Relaxed structures from a DFT study of interstitial N in SrBi2Ta2O9 (Cmc21)

They can include metastable forms and reference structures, such as a clean host or a free molecule. Learned potentials proposed many of the starting structures, and made any amorphous part.

A periodic cell (Bi16NO72Sr8Ta16, charge +1, net moment 2 μB), relaxed in HSE06 with forces of up to 0.40 eV/Å left:
113
Lattice="0 0 -11.1166 0 11.1055 -5.5583 12.5713 -2.7764 0" pbc="T T T"
O 10.466 8.389 -15.487
O 1.686 8.347 -15.425
O 6.277 8.531 -15.179
O 12.541 3.908 -14.176
N 4.011 7.509 -14.151
O 8.584 4.526 -14.074
Ta 10.389 4.195 -14.01
Ta 1.816 6.905 -14.021
Sr 12.549 7.004 -14.012
Bi 5.062 3.991 -13.475
Bi 7.534 6.813 -13.481
Bi 5.15 9.731 -13.495
O 4.043 6.592 -13.322
O 10.501 2.729 -12.728
O 1.83 5.462 -12.713
O 10.9 5.498 -12.657
O 1.679 8.266 -12.657
O 10.484 8.277 -12.727
O 1.671 2.721 -12.631
O 6.276 8.257 -12.382
O 6.286 2.663 -12.324
O 6.34 5.435 -12.346
O 3.898 3.849 -11.396
O 8.659 6.57 -11.372
O 3.927 9.382 -11.373
O 8.634 1.044 -11.347
O 12.567 7.172 -11.318
Sr 12.56 -1.396 -11.204
Ta 10.486 1.397 -11.216
O 12.523 1.588 -11.229
Sr 12.549 4.142 -11.164
Ta 2.062 4.154 -11.226
Ta 10.5 6.94 -11.24
Ta 2.092 9.716 -11.239
Bi 7.592 -1.141 -10.677
Bi 5.055 1.605 -10.684
Bi 7.552 4.391 -10.723
Bi 5.059 7.2 -10.68
O 2.103 0.049 -9.934
O 10.831 0.038 -9.856
O 1.698 2.808 -9.863
O 10.442 2.848 -9.935
O 2.084 5.605 -9.936
O 10.87 5.594 -9.866
O 1.7 8.361 -9.879
O 10.468 8.377 -9.943
O 6.256 2.965 -9.569
O 6.341 5.73 -9.57
O 6.301 8.521 -9.565
O 6.339 0.19 -9.535
O 3.93 7.338 -8.559
O 12.567 -1.601 -8.535
O 8.639 -0.982 -8.532
O 3.927 1.786 -8.541
O 12.563 3.938 -8.529
O 8.642 4.581 -8.526
Ta 2.099 6.969 -8.453
Ta 10.479 -1.352 -8.438
Ta 2.084 1.411 -8.449
Sr 0.002 4.186 -8.443
Ta 10.483 4.198 -8.448
Sr 0.008 9.741 -8.445
Bi 7.611 6.759 -7.974
Bi 5.071 9.621 -7.954
Bi 7.613 1.296 -7.879
Bi 5.034 3.997 -7.938
O 2.072 -0.054 -7.172
O 10.49 2.736 -7.162
O 2.091 5.51 -7.153
O 10.479 8.277 -7.164
O 10.894 -0.023 -7.074
O 1.684 2.748 -7.076
O 10.88 5.533 -7.084
O 1.677 8.298 -7.09
O 6.356 -0.028 -6.759
O 6.302 2.723 -6.783
O 6.303 5.501 -6.798
O 6.325 8.25 -6.846
O 8.657 1.053 -5.799
O 3.927 3.785 -5.801
O 8.647 6.588 -5.808
O 3.922 9.353 -5.824
Sr 0.005 1.377 -5.66
Ta 10.507 1.4 -5.662
Ta 2.098 4.161 -5.672
Sr 12.539 4.176 -5.732
O 0.007 4.437 -5.707
Ta 10.481 6.947 -5.663
O 12.562 7.176 -5.722
Ta 2.091 9.713 -5.677
Bi 5.148 7.187 -5.346
Bi 7.516 4.403 -5.165
Bi 7.599 -1.148 -5.098
Bi 5.049 1.615 -5.127
O 2.074 0.047 -4.383
O 10.445 2.84 -4.37
O 10.861 0.037 -4.314
O 1.695 2.819 -4.302
O 2.177 5.608 -4.349
O 10.841 5.581 -4.298
O 6.318 0.157 -3.98
O 6.29 2.932 -4.012
O 6.305 5.749 -4.037
O 12.555 -1.607 -2.982
O 8.648 -0.998 -3.018
O 3.924 1.75 -3.013
Ta 10.494 -1.378 -2.887
Sr 12.526 1.339 -2.871
Ta 2.086 1.408 -2.893
Bi 7.568 1.239 -2.329
O 2.07 -0.058 -1.609
O 10.857 -0.04 -1.519
O 6.318 -0.095 -1.207

A periodic cell (Bi16NO72Sr8Ta16, net moment 1 μB), relaxed in HSE06 with forces of up to 0.65 eV/Å left:
113
Lattice="0 0 -11.1166 0 11.1055 -5.5583 12.5713 -2.7764 0" pbc="T T T"
O 10.447 8.405 -15.529
O 1.676 8.364 -15.436
O 6.277 8.488 -15.139
O 12.55 3.929 -14.113
O 8.641 4.568 -14.146
O 3.91 7.327 -14.14
Ta 10.487 4.184 -14.015
Sr 12.542 6.935 -14.007
Ta 2.079 6.955 -14.013
Bi 5.051 4.02 -13.518
Bi 7.545 6.791 -13.47
Bi 5.048 9.571 -13.473
O 10.444 2.705 -12.769
O 10.512 8.261 -12.756
O 1.651 2.746 -12.665
O 2.081 5.494 -12.741
O 10.862 5.504 -12.639
O 1.652 8.274 -12.64
O 6.313 2.694 -12.4
O 6.304 5.449 -12.343
O 6.265 8.209 -12.337
O 8.642 1.017 -11.383
O 3.905 3.765 -11.368
O 8.62 6.603 -11.382
O 3.89 9.418 -11.421
Sr 12.554 -1.391 -11.253
O 12.542 1.665 -11.335
Ta 10.485 1.397 -11.24
Ta 2.068 4.142 -11.237
Sr 12.553 4.173 -11.206
Ta 10.477 6.951 -11.224
O 12.498 7.116 -11.18
Ta 2.052 9.714 -11.246
Bi 5.134 1.656 -10.819
Bi 7.544 -1.162 -10.705
Bi 7.6 4.417 -10.719
Bi 5.059 7.145 -10.702
O 10.445 2.855 -9.969
O 10.407 8.424 -9.974
O 2.124 0.036 -9.916
O 10.85 0.059 -9.868
O 1.604 2.821 -9.903
O 2.086 5.598 -9.947
O 10.789 5.594 -9.853
O 1.698 8.354 -9.872
O 6.322 0.186 -9.577
O 6.326 2.992 -9.632
O 6.342 5.74 -9.578
O 6.25 8.512 -9.578
N 3.896 2.012 -8.725
O 12.544 -1.617 -8.623
O 8.634 -1.006 -8.557
O 12.55 3.946 -8.555
O 3.923 7.316 -8.554
Ta 10.468 -1.361 -8.463
Sr 12.555 1.428 -8.455
O 8.623 4.558 -8.53
Sr 12.567 6.942 -8.455
Ta 2.086 6.961 -8.468
Ta 1.96 1.371 -8.449
Ta 10.465 4.187 -8.448
Bi 5.117 4.086 -7.969
Bi 7.568 1.222 -7.921
Bi 7.587 6.797 -7.891
Bi 5.045 9.553 -7.936
O 3.891 1.033 -7.819
O 10.468 2.691 -7.204
O 2.061 5.499 -7.18
O 10.466 8.255 -7.202
O 1.742 -0.103 -7.119
O 10.898 -0.059 -7.087
O 1.647 2.73 -7.1
O 10.882 5.504 -7.075
O 1.678 8.297 -7.091
O 6.349 -0.129 -6.788
O 6.252 2.649 -6.841
O 6.343 5.468 -6.781
O 6.28 8.234 -6.796
O 3.913 3.795 -5.851
O 8.655 1.005 -5.805
O 12.559 1.639 -5.757
O 8.647 6.581 -5.801
O 3.92 9.338 -5.799
Ta 10.498 1.387 -5.681
Ta 2.083 4.158 -5.692
Sr 0.002 6.934 -5.67
Ta 10.497 6.944 -5.677
O 12.562 7.198 -5.741
Ta 2.088 9.707 -5.681
Sr 12.56 -1.424 -5.646
Bi 5.052 1.612 -5.177
Bi 7.562 -1.172 -5.148
Bi 7.577 4.4 -5.112
Bi 5.038 7.167 -5.139
O 2.086 0.044 -4.373
O 10.457 2.852 -4.42
O 2.087 5.598 -4.394
O 10.878 0.054 -4.306
O 1.687 2.806 -4.328
O 10.867 5.602 -4.314
O 6.329 0.165 -4.025
O 6.262 2.957 -4.037
O 6.304 5.706 -4
O 12.548 -1.638 -2.996
O 8.644 -0.964 -2.992
O 3.916 1.791 -2.994
Ta 10.49 -1.362 -2.897
Ta 2.092 1.411 -2.906
Sr 0.002 4.188 -2.894
Bi 7.594 1.193 -2.4
O 2.077 -0.038 -1.595
O 10.885 -0.044 -1.525
O 6.319 -0.097 -1.25

A periodic cell (Bi16NO72Sr8Ta16, charge -1), relaxed in HSE06 with forces of up to 0.34 eV/Å left:
113
Lattice="0 0 -11.1166 0 11.1055 -5.5583 12.5713 -2.7764 0" pbc="T T T"
O 10.45 8.414 -15.534
O 1.677 8.367 -15.433
O 6.289 8.475 -15.152
O 12.558 3.925 -14.111
O 8.649 4.573 -14.135
O 3.91 7.321 -14.136
Ta 10.486 4.193 -14.017
Ta 2.088 6.955 -14.015
Sr 12.56 6.96 -14.008
Bi 5.054 3.987 -13.533
Bi 7.54 6.794 -13.475
Bi 5.036 9.603 -13.478
O 10.456 2.704 -12.772
O 10.521 8.262 -12.758
O 1.648 2.745 -12.655
O 2.087 5.493 -12.742
O 10.879 5.504 -12.636
O 1.661 8.278 -12.636
O 6.333 2.722 -12.414
O 6.288 5.458 -12.343
O 6.273 8.219 -12.335
O 8.642 1.032 -11.371
O 8.629 6.602 -11.406
O 3.894 9.455 -11.43
O 12.552 1.666 -11.329
O 3.905 3.756 -11.35
Ta 2.054 9.723 -11.251
Sr 0.001 1.387 -11.223
Ta 10.481 1.4 -11.243
Ta 2.069 4.147 -11.234
Sr 12.558 4.178 -11.202
Ta 10.475 6.948 -11.227
O 12.501 7.112 -11.176
Bi 7.546 4.375 -10.757
Bi 7.547 -1.164 -10.705
Bi 5.006 1.631 -10.732
Bi 5.08 7.14 -10.72
O 10.451 2.862 -9.975
O 2.089 5.608 -9.951
O 10.414 8.427 -9.982
O 2.108 0.041 -9.913
O 10.858 0.075 -9.867
O 1.635 2.831 -9.886
O 1.703 8.361 -9.868
O 10.784 5.599 -9.845
O 6.298 0.165 -9.561
O 6.284 2.984 -9.646
O 6.364 5.76 -9.616
O 6.254 8.52 -9.583
N 3.928 2.056 -8.728
O 12.545 -1.598 -8.618
O 8.657 -0.979 -8.56
O 12.556 3.949 -8.552
O 3.925 7.317 -8.559
Ta 10.501 -1.357 -8.461
Sr 12.563 1.423 -8.453
O 8.62 4.536 -8.507
Sr 12.57 6.94 -8.451
Ta 2.095 6.966 -8.468
Ta 2.052 1.391 -8.431
Ta 10.459 4.186 -8.449
Bi 4.985 4.005 -7.987
Bi 5.067 9.562 -7.953
Bi 7.552 1.221 -7.941
Bi 7.572 6.743 -7.887
O 3.894 0.974 -7.78
O 10.478 2.686 -7.208
O 2.072 5.495 -7.183
O 10.462 8.251 -7.206
O 1.732 -0.091 -7.106
O 10.9 -0.052 -7.074
O 1.618 2.734 -7.084
O 10.882 5.501 -7.071
O 1.686 8.299 -7.085
O 6.223 2.641 -6.852
O 6.349 -0.124 -6.786
O 6.273 8.221 -6.804
O 6.339 5.473 -6.735
O 3.891 3.757 -5.868
O 8.652 1.021 -5.807
O 12.564 1.655 -5.752
O 8.657 6.574 -5.779
O 3.924 9.358 -5.785
Sr 12.564 -1.431 -5.656
Ta 10.491 1.39 -5.678
Ta 2.061 4.155 -5.692
Sr 0.004 6.943 -5.668
Ta 10.5 6.948 -5.675
O 12.561 7.198 -5.746
Ta 2.097 9.711 -5.676
Bi 5.036 1.586 -5.234
Bi 5.06 7.15 -5.164
Bi 7.57 -1.171 -5.14
Bi 7.55 4.396 -5.147
O 2.085 0.048 -4.365
O 10.461 2.862 -4.423
O 2.094 5.6 -4.397
O 10.887 0.064 -4.303
O 1.679 2.814 -4.314
O 10.882 5.61 -4.306
O 6.241 2.946 -4.069
O 6.327 0.163 -4.03
O 6.299 5.695 -3.992
O 12.547 -1.64 -2.996
O 8.658 -0.97 -3.018
O 3.909 1.792 -2.981
Ta 10.495 -1.364 -2.896
Ta 2.091 1.41 -2.902
Sr 0 4.193 -2.885
Bi 7.567 1.224 -2.397
O 2.073 -0.035 -1.589
O 10.887 -0.048 -1.517
O 6.365 -0.144 -1.282

A periodic cell (Bi16NO72Sr8Ta16, charge -2, net moment 1 μB), relaxed in HSE06 with forces of up to 0.13 eV/Å left:
113
Lattice="0 0 -11.1166 0 11.1055 -5.5583 12.5713 -2.7764 0" pbc="T T T"
O 10.466 8.357 -15.456
O 1.677 8.371 -15.413
O 6.188 8.481 -15.194
O 0.004 6.676 -14.09
O 3.909 7.328 -14.109
Ta 10.465 4.171 -13.998
O 8.662 4.588 -14.048
Ta 2.077 6.942 -14.027
Sr 12.533 6.946 -13.951
Bi 7.548 6.803 -13.652
Bi 5.086 4.004 -13.647
Bi 4.969 9.492 -13.509
O 10.491 2.724 -12.689
O 2.074 5.479 -12.724
O 10.512 8.282 -12.664
O 1.699 2.723 -12.626
O 10.895 5.474 -12.573
O 1.669 8.268 -12.646
O 6.311 5.447 -12.495
O 6.235 2.633 -12.443
O 6.241 8.201 -12.406
O 8.571 6.673 -11.724
O 8.629 1.019 -11.368
O 3.891 9.267 -11.373
O 12.545 1.585 -11.279
O 3.927 3.787 -11.293
Sr 0.059 6.841 -11.275
O 0.02 9.98 -11.346
Sr 12.538 -1.366 -11.198
Ta 10.452 1.38 -11.19
Ta 2.103 4.137 -11.227
Ta 2.026 9.691 -11.23
Ta 10.406 6.794 -11.12
Bi 7.632 4.508 -10.952
Bi 7.473 -1.218 -10.786
Bi 5.061 1.647 -10.754
Bi 5.029 7.172 -10.736
O 2.076 5.605 -9.952
O 2.136 0.069 -9.946
O 1.678 2.815 -9.853
O 10.409 2.836 -9.883
O 11.378 5.536 -9.861
O 10.487 8.317 -9.907
O 1.691 8.355 -9.854
O 10.834 0.023 -9.844
N 9.393 5.6 -9.7
O 6.309 0.141 -9.612
O 6.306 2.925 -9.598
O 6.421 5.679 -9.648
O 6.247 8.491 -9.635
O 3.913 1.823 -8.564
O 3.909 7.322 -8.583
O 8.63 -1.046 -8.486
O 0.016 1.131 -8.54
Ta 10.402 4.296 -8.467
Ta 10.455 -1.422 -8.39
Ta 2.071 1.397 -8.445
Sr 12.525 1.403 -8.439
O 0.026 6.638 -8.424
Ta 2.04 6.937 -8.439
Sr 0.061 9.78 -8.392
Bi 7.539 1.175 -7.974
Bi 5.043 3.917 -8.032
Bi 7.744 6.496 -7.979
Bi 5.04 9.441 -7.945
O 8.591 4.371 -7.725
O 2.142 -0.072 -7.181
O 2.151 5.459 -7.166
O 10.903 -0.043 -7.072
O 1.656 2.716 -7.066
O 10.545 2.708 -7.129
O 10.969 5.576 -7.087
O 1.693 8.28 -7.059
O 10.457 8.29 -7.124
O 6.283 -0.137 -6.822
O 6.253 2.633 -6.811
O 6.257 5.398 -6.805
O 6.284 8.197 -6.772
O 8.643 1.01 -5.816
O 3.908 3.705 -5.769
O 3.912 9.344 -5.801
Sr 12.516 -1.427 -5.652
Ta 10.478 1.409 -5.714
Ta 2.084 4.135 -5.678
Sr 12.551 4.134 -5.682
O 0.014 4.4 -5.703
O 8.68 6.49 -5.735
Ta 10.511 6.936 -5.659
Ta 2.09 9.716 -5.657
O 0.006 9.996 -5.708
Bi 7.538 4.318 -5.366
Bi 5.036 7.094 -5.255
Bi 7.519 -1.193 -5.213
Bi 4.997 1.568 -5.181
O 2.081 0.042 -4.384
O 2.123 5.6 -4.393
O 10.868 0.011 -4.308
O 1.671 2.804 -4.288
O 10.448 2.802 -4.34
O 10.903 5.575 -4.285
O 6.23 5.612 -4.12
O 6.312 0.135 -4.047
O 6.252 2.87 -4.049
O 3.91 1.75 -3.052
O 12.564 -1.618 -2.953
O 8.635 -1.021 -3.033
Ta 10.465 -1.364 -2.904
Ta 2.079 1.404 -2.899
Sr 12.536 1.382 -2.883
Bi 7.522 1.19 -2.431
O 2.085 -0.068 -1.615
O 10.847 -0.041 -1.518
O 6.314 -0.145 -1.266

A periodic cell (Bi16NO72Sr8Ta16, charge -3), relaxed in HSE06 with forces of up to 0.21 eV/Å left:
113
Lattice="0 0 -11.1166 0 11.1055 -5.5583 12.5713 -2.7764 0" pbc="T T T"
O 1.679 8.375 -15.404
O 10.472 8.351 -15.442
O 6.191 8.463 -15.186
O 0.011 6.676 -14.083
O 3.908 7.328 -14.096
Ta 10.471 4.169 -13.994
O 8.674 4.594 -14.036
Ta 2.081 6.943 -14.025
Sr 12.521 6.943 -13.924
Bi 5.08 4.023 -13.667
Bi 7.543 6.811 -13.662
Bi 4.963 9.494 -13.513
O 10.501 2.714 -12.697
O 2.076 5.475 -12.723
O 1.686 2.722 -12.619
O 1.681 8.264 -12.639
O 10.516 8.279 -12.637
O 6.194 2.617 -12.468
O 6.277 5.486 -12.523
O 10.898 5.453 -12.542
O 6.249 8.219 -12.4
O 8.562 6.641 -11.736
O 8.629 1.036 -11.375
O 3.904 9.29 -11.398
O 12.55 1.59 -11.266
O 3.923 3.778 -11.292
Sr 0.086 6.843 -11.269
O 0.055 9.978 -11.338
Sr 12.525 -1.371 -11.184
Ta 10.446 1.372 -11.191
Ta 2.103 4.135 -11.224
Ta 2.029 9.697 -11.222
Ta 10.395 6.702 -11.032
Bi 7.673 4.566 -10.946
Bi 7.442 -1.251 -10.823
Bi 5.065 1.645 -10.755
Bi 5 7.183 -10.747
O 2.105 5.608 -9.952
O 2.127 0.078 -9.948
O 10.42 2.851 -9.894
O 10.48 8.27 -9.872
O 10.821 0.028 -9.84
O 1.678 2.819 -9.848
O 11.481 5.532 -9.835
O 1.745 8.358 -9.845
N 9.231 5.578 -9.702
O 6.332 5.661 -9.654
O 6.304 0.121 -9.627
O 6.305 2.896 -9.568
O 6.238 8.493 -9.647
O 3.904 1.812 -8.553
O 3.929 7.331 -8.556
O 0.014 1.128 -8.533
Ta 10.418 4.347 -8.538
Ta 10.444 -1.447 -8.363
O 8.629 -1.058 -8.448
Ta 2.068 1.397 -8.438
Sr 12.518 1.396 -8.441
O 0.067 6.624 -8.42
Ta 2.053 6.931 -8.43
Sr 0.082 9.785 -8.383
Bi 7.792 6.437 -8.116
Bi 7.524 1.174 -8.001
Bi 5.047 3.927 -8.045
Bi 5.02 9.448 -7.948
O 8.609 4.379 -7.708
O 2.148 -0.073 -7.187
O 2.181 5.45 -7.163
O 10.913 -0.038 -7.071
O 1.648 2.715 -7.058
O 10.562 2.724 -7.141
O 10.964 5.591 -7.107
O 1.706 8.273 -7.05
O 10.457 8.309 -7.098
O 6.276 -0.13 -6.83
O 6.249 2.631 -6.812
O 6.253 5.386 -6.824
O 6.261 8.266 -6.734
O 8.647 1.025 -5.836
O 3.904 9.365 -5.796
Ta 10.476 1.428 -5.74
O 3.899 3.695 -5.745
Ta 2.078 4.134 -5.673
Sr 12.54 4.144 -5.689
O 0.018 4.412 -5.701
O 8.693 6.474 -5.692
Ta 10.5 6.937 -5.659
O 0.011 9.992 -5.707
Sr 12.499 -1.439 -5.647
Ta 2.084 9.721 -5.648
Bi 7.567 4.337 -5.411
Bi 5.059 7.085 -5.279
Bi 7.513 -1.194 -5.229
Bi 4.993 1.577 -5.19
O 2.093 0.048 -4.383
O 2.125 5.602 -4.392
O 10.862 0.003 -4.315
O 1.657 2.807 -4.281
O 10.458 2.802 -4.339
O 10.924 5.573 -4.276
O 6.318 0.141 -4.058
O 6.24 5.617 -4.138
O 6.248 2.868 -4.048
O 3.897 1.753 -3.056
O 12.56 -1.622 -2.96
O 8.635 -1.03 -3.036
Ta 10.46 -1.364 -2.909
Ta 2.074 1.407 -2.896
Sr 12.523 1.385 -2.885
Bi 7.505 1.219 -2.442
O 2.083 -0.066 -1.614
O 10.851 -0.042 -1.519
O 6.311 -0.129 -1.278

A periodic cell (Bi16NO72Sr8Ta16, charge +5), relaxed in DD-RSH-CAM with forces of up to 0.15 eV/Å left:
113
Lattice="0 0 -11.1166 0 11.1055 -5.5583 12.5713 -2.7764 0" pbc="T T T"
O 10.527 8.353 -15.474
O 1.697 8.348 -15.45
O 6.175 8.581 -15.065
O 12.563 3.935 -14.123
O 3.894 7.341 -14.117
Ta 10.6 4.173 -14.05
Ta 2.067 6.962 -13.99
Sr 0.005 9.758 -14.021
O 8.672 4.481 -13.899
Bi 7.39 7.041 -13.735
Bi 4.953 9.652 -13.469
Bi 4.934 4 -13.388
O 1.664 2.748 -12.652
O 10.514 2.748 -12.685
O 2.022 5.529 -12.694
O 1.642 8.296 -12.658
O 10.545 8.286 -12.697
O 6.413 5.425 -12.56
O 10.946 5.498 -12.645
O 6.119 8.202 -12.425
O 6.246 2.659 -12.316
Bi 8.084 4.391 -11.878
O 8.691 6.475 -11.57
O 8.686 0.912 -11.452
O 3.89 3.827 -11.404
O 12.546 1.589 -11.269
Sr 0.016 6.9 -11.261
Ta 10.489 6.934 -11.254
O 3.874 9.192 -11.33
Sr 0.011 1.381 -11.205
Ta 10.523 1.361 -11.231
Ta 2.077 4.151 -11.21
O 12.558 7.129 -11.225
Ta 1.987 9.708 -11.215
Bi 5.088 1.283 -11.115
Bi 4.893 7.365 -10.825
Bi 7.656 -1.067 -10.588
O 2.03 0.024 -9.899
O 10.856 0.009 -9.876
O 1.73 2.784 -9.859
O 10.423 2.787 -9.905
O 10.739 5.523 -9.865
O 2.046 5.587 -9.903
O 1.657 8.313 -9.863
O 10.41 8.338 -9.935
O 6.362 0.344 -9.681
O 6.205 8.449 -9.61
O 6.99 5.229 -9.542
O 7.032 3.136 -9.384
N 7.477 4.218 -9.081
O 8.647 -1.041 -8.607
O 3.935 7.361 -8.557
O 12.546 -1.582 -8.51
O 12.518 3.915 -8.509
Sr 0.022 4.107 -8.456
Ta 10.684 4.12 -8.459
Ta 2.144 6.963 -8.452
Ta 10.541 -1.374 -8.44
Ta 2.104 1.41 -8.433
O 3.917 1.8 -8.389
Sr 12.552 6.966 -8.441
O 8.437 4.307 -8.299
Bi 4.939 9.501 -7.915
Bi 7.607 1.139 -7.705
Bi 4.763 3.812 -7.702
Bi 7.549 6.966 -7.588
O 2.059 5.515 -7.158
O 10.494 8.285 -7.165
O 2.045 -0.071 -7.124
O 10.837 -0.023 -7.086
O 1.658 2.739 -7.088
O 10.488 2.716 -7.14
O 10.762 5.499 -7.11
O 1.678 8.291 -7.106
O 6.314 -0.211 -6.768
O 6.288 5.426 -6.803
O 6.243 2.646 -6.729
O 6.186 8.282 -6.728
O 3.864 3.784 -5.843
O 8.609 6.751 -5.76
O 12.527 7.123 -5.756
O 3.891 9.478 -5.842
Sr 12.557 -1.402 -5.679
O 8.64 1.005 -5.724
Ta 10.486 1.372 -5.658
O 0 4.391 -5.746
Sr 0.014 6.948 -5.663
Ta 10.507 6.96 -5.669
Ta 2.034 9.718 -5.666
Ta 1.974 4.171 -5.649
Bi 7.347 4.348 -5.191
Bi 7.554 -1.25 -5.063
Bi 4.899 7.232 -5.062
Bi 4.992 1.536 -4.977
O 2.09 0.002 -4.351
O 10.506 2.796 -4.352
O 2.063 5.587 -4.36
O 10.879 0.014 -4.328
O 1.702 2.792 -4.311
O 10.803 5.561 -4.328
O 6.273 5.851 -4.094
O 6.347 0.131 -4.004
O 6.144 2.996 -4.005
O 12.538 -1.629 -3.026
O 8.638 -0.95 -2.99
Ta 10.529 -1.376 -2.899
Ta 2.041 1.405 -2.876
O 3.904 1.705 -2.935
Sr -0.001 4.166 -2.867
Bi 7.667 1.064 -2.426
O 1.972 -0.025 -1.577
O 10.903 -0.045 -1.554
O 6.224 -0.044 -1.275

A periodic cell (Bi16NO72Sr8Ta16, charge +3), relaxed in DD-RSH-CAM with forces of up to 0.22 eV/Å left:
113
Lattice="0 0 -11.1166 0 11.1055 -5.5583 12.5713 -2.7764 0" pbc="T T T"
O 1.776 8.339 -15.464
O 10.556 8.354 -15.506
O 6.271 8.434 -15.037
O 12.559 4.019 -14.119
O 3.915 7.041 -14.132
Ta 10.549 4.187 -13.985
O 8.661 4.581 -14.005
Ta 2.056 6.938 -14.005
Sr 12.549 6.959 -14.008
Bi 5.086 4.038 -13.547
Bi 7.742 6.482 -13.456
O 1.759 2.747 -12.672
O 10.582 2.734 -12.721
O 1.952 5.516 -12.706
O 10.909 5.53 -12.666
O 1.752 8.309 -12.657
O 10.516 8.272 -12.723
O 6.272 5.431 -12.383
O 6.218 2.679 -12.312
O 6.511 8.443 -11.927
O 3.886 9.873 -11.503
O 8.631 1.142 -11.373
O 8.679 6.421 -11.416
Ta 1.991 4.099 -11.256
O 3.924 4.085 -11.271
O 0.009 4.295 -11.262
Sr 12.541 -1.417 -11.235
Ta 10.47 1.374 -11.225
Sr 0.013 6.921 -11.22
Ta 10.513 6.94 -11.219
O 12.51 7.099 -11.24
Ta 2.057 9.723 -11.249
N 6.145 7.998 -10.866
Bi 5.11 1.531 -10.79
Bi 4.478 6.241 -10.713
Bi 7.541 4.307 -10.589
Bi 7.545 -1.348 -10.48
O 1.997 5.565 -9.961
O 1.921 -0.007 -9.924
O 10.812 0.019 -9.889
O 1.837 2.737 -9.878
O 10.548 2.812 -9.942
O 10.841 5.571 -9.869
O 1.808 8.344 -9.907
O 10.439 8.373 -9.937
O 6.57 8.505 -9.847
O 6.299 0.135 -9.576
O 6.103 5.478 -9.586
O 6.275 2.762 -9.476
O 3.919 6.95 -8.706
O 12.542 -1.52 -8.553
O 8.633 -1.12 -8.613
O 8.627 4.427 -8.61
O 0.014 6.767 -8.566
Sr 12.554 1.403 -8.461
Ta 10.495 4.195 -8.48
Sr 0.008 9.736 -8.483
Ta 10.481 -1.372 -8.448
O 3.908 1.115 -8.35
Ta 2.006 1.367 -8.425
Ta 2.041 6.937 -8.448
Bi 4.8 -0.867 -7.956
Bi 7.506 1.445 -8.021
Bi 5.034 4.096 -7.774
Bi 7.557 6.828 -7.738
Bi 4.991 9.643 -7.697
O 10.572 2.753 -7.178
O 10.517 8.308 -7.17
O 1.755 -0.05 -7.144
O 10.782 -0.03 -7.099
O 1.776 2.755 -7.117
O 1.971 5.51 -7.149
O 10.828 5.525 -7.115
O 1.792 8.306 -7.127
O 6.303 0.1 -6.87
O 6.3 8.279 -6.841
O 6.357 2.8 -6.734
O 6.323 5.436 -6.746
O 8.626 6.698 -5.874
O 3.925 9.588 -5.857
O 12.555 1.559 -5.774
O 3.938 3.978 -5.781
O 12.555 7.084 -5.806
Sr 12.55 -1.4 -5.675
O 8.649 1.258 -5.75
Ta 10.564 1.449 -5.687
Ta 2.09 4.17 -5.67
Sr 0.01 6.946 -5.681
Ta 10.509 6.929 -5.686
Ta 2.026 9.726 -5.678
Bi 7.956 -0.737 -5.166
Bi 7.48 4.211 -5.184
Bi 5.047 1.466 -5.04
Bi 5.032 7.081 -4.868
O 1.92 0.025 -4.355
O 10.812 0.034 -4.369
O 10.557 2.846 -4.37
O 1.953 5.568 -4.365
O 1.729 2.793 -4.337
O 10.804 5.586 -4.339
O 6.413 0.178 -4.062
O 6.255 2.904 -3.98
O 6.291 5.559 -3.979
O 3.922 1.556 -3.07
O 12.524 -1.533 -3
O 8.671 -0.905 -3.049
Ta 10.519 -1.356 -2.885
Ta 2.067 1.376 -2.937
Sr 12.569 1.406 -2.913
Bi 7.571 1.245 -2.249
O 1.958 -0.018 -1.6
O 10.858 -0.011 -1.537
O 6.191 0.015 -1.193
